Benchmark for Cs2ZnGe3S8 (P21/c)

Volume: expt.: 27.55 Å³/atom (293 K, diffraction) | calculated: DFT (LDA) 25.23 Å³/atom; revTPSS 30 Å³/atom; DFT-PBE 30.93 Å³/atom; DFT-PBEsol 27.76 Å³/atom; AM05 30.22 Å³/atom; BLYP 34.19 Å³/atom